At the WC level, HfZrSi2O8 in I-4m2 (remark: doubtful: it includes the strain energy of another functional's geometry) shows an enthalpy of formation of -3.33 eV/atom.
At the PBEsol level, CaSc2TiO6 in Imm2 (remark: doubtful) shows a hole eff. mass (directional harmonic avg.) of 1.824 m_e.
According to r2SCAN+rVV10, BaPbTi2O6 in P4/mmm (remark: doubtful) has an electron effective mass m* of 0.68 m_e.
According to MACE-MPA-0 (machine-learned potential), KAs4O6I in P6/mmm has a lowest zone-center optical phonon frequency (negative if imaginary) of 27.25 cm^-1.
According to rev-vdW-DF2, PbTaCSn in R3m has a volume of 21.5 A^3/atom.
According to SevenNet-0 (machine-learned potential), SrHfNi2Sb2 in R3m has a compression modulus of 70 GPa.
At the SevenNet-l3i5 (machine-learned potential) level, Ba3ZrTi2O9 in P4mm (+1% biaxial strain in the (001) plane) shows a strain energy per atom of 2.067 meV/atom and an average of the two in-plane principal stresses (tension taken as positive) of 2.383 GPa.
At the PBE level, Rh6PbGe in P-6m2 shows a DOS within ~0.2 eV of EF of 0.848 states/eV per atom.
At the PET-OMAD-S (machine-learned potential) level, K2Be2AsP in P-6m2 shows a compression modulus of 43 GPa.
At the PET-OMat-S (machine-learned potential) level, HgS in P63mc (started as P63mc (form 1)) shows a volume of 27.0 A^3/atom. Experimentally, HgS (F-43m) has a volume of 25.05 Å³/atom (diffraction).
At the PBE level, PdPt3Si4 in Pm shows a DOS within ~0.2 eV of EF of 0.244 states/eV per atom.
According to PBEsol, PdCu5Sn2 in Pm (+1% uniaxial strain along [100], other dimensions held) has a calculated band-gap energy of 0.00 eV.
According to PBE0, HfSnS4 in P3m1 has a calculated Eg^dir of 3.370 eV.
At the PET-OMat-S (machine-learned potential) level, a 2D form of GaSbSeTe2 shows a lowest zone-center optical phonon frequency (negative if imaginary) of -26.54 cm^-1.
According to PBEsol, NiFe in P-6m2 has a volume of 10.7 A^3/atom. Experiment gives NiFe (P4/mmm) a volume of 11.49 Å³/atom (diffraction).
At the PBE level, gallium arsenide shows an a-axis length of 5.747 Å, a density of 5.062 g/cm^3, an avg. NN distance rNN of 2.489 Å, a d_min(As–first shell) of 2.489 Å and a longest As bond length in the first coordination shell of 2.489 Å. As measured, it has a = 5.653 Å (cubic) and a density of 5.32 g/cm³ (zincblende, 300 K).
According to PBEsol, HfCoGe2Si2 in C2 (at a pressure of 5 GPa) has an a-axis length of 4.736 Å, a b of 8.163 Å, a cell parameter along the c axis of 5.019 Å, a density of 8.500 g/cm^3, an avg. NN distance rNN of 2.588 Å and a mean distance d_avg of the 10 nearest atoms from the Co site of 2.680 Å.
At the PET-OMAD-S (machine-learned potential) level, Ba3BPO7 in P6_3mc (uniaxial strain ε = +1.5% along [0001]) shows a volume of 16.1 A^3/atom.
According to PBEsol, germanium has a DOS within ~0.2 eV of EF of 0.018 states/eV per atom, a Hill shear modulus of 47.55 GPa, an E_VRH of 115.8 GPa, a structural energy difference relative to the Pm-3m form of -184.3 meV/atom, a polycrystalline Poisson's ratio ν (Hill average) of 0.218 and an estimated Vickers hardness (empirical correlation) of 7.179 GPa. In experiments on it, the shear modulus is 55 GPa (polycrystal, 298 K), the Young's modulus is 131.7 GPa (298 K), the Poisson's ratio is 0.28 and the Vickers hardness is 780 kgf/mm² (diamond).
At the PBE+D3 level, GaBP2 in R3m (+1.6% (0001) biaxial strain) shows an electron effective mass m* of 0.33 m_e.
According to PBE, SnSiO4 in P6_3mc has an electron effective mass m* of 0.47 m_e.
At the optB88-vdW level, CaPbTe2 in P4/mmm ((001) biaxial strain, ε∥ = +2.4%, ε⊥ = 0) shows an electron effective mass m* of 0.15 m_e.
At the r²SCAN level, Sc2AlN3 in Immm (+1.5% (001) biaxial strain) shows a hole eff. mass (directional harmonic avg.) of 0.414 m_e, a strain energy per atom of 7.128 meV/atom and an average of the two in-plane principal stresses (tension taken as positive) of 7.433 GPa.
At the PET-OMAD-S (machine-learned potential) level, In4Ga3AlN8 in Pm shows an enthalpy of formation of -0.38 eV/atom.
At the PBEsol level, HfGeN2 in P4/mmm shows a θD from elastic constants of 429.5 K.
At the PBE+rVV10L level, TaNb3Bi4 in Pmm2 (at a pressure of 6 GPa) shows a volume of 22.0 A^3/atom.
At the revPBE level, HfGeO4 in P-4m2 shows an electron effective mass m* of 0.26 m_e.
At the PBEsol level, Mo4AlSe8 in R3m (remark: doubtful: it includes the strain energy of another functional's geometry) shows a structural energy difference relative to the F-43m form of -2.95 meV/atom.
At the r²SCAN level, GeSc2Se2Te2 in I-4m2 (-3.6% (001) biaxial strain) shows an a-axis length of 5.569 Å, a cell parameter along the c axis of 11.11 Å, a density of 5.549 g/cm^3, an avg. NN distance rNN of 2.757 Å, a d_min(Ge–first shell) of 2.787 Å and a longest Ge bond length in the first coordination shell of 2.838 Å.
At the r²SCAN level, ZrSnSe4 in P2/m (+1.5% biaxial strain in the (100) plane) (remark: doubtful: the k-mesh, or the interpolation on it, may be too coarse) shows a DOS within ~0.2 eV of EF of 0.165 states/eV per atom.
According to PBE, zinc-blende scandium nitride has an aggregate shear-wave velocity VS of 3.673 km/s and a θD from elastic constants of 502.7 K. When ScN (Fm-3m) is measured, the Debye temperature is 721 K.
At the GFN1-xTB (tight binding) level, SiGe3 in P3m1 shows a calculated Eg^dir of 0.637 eV.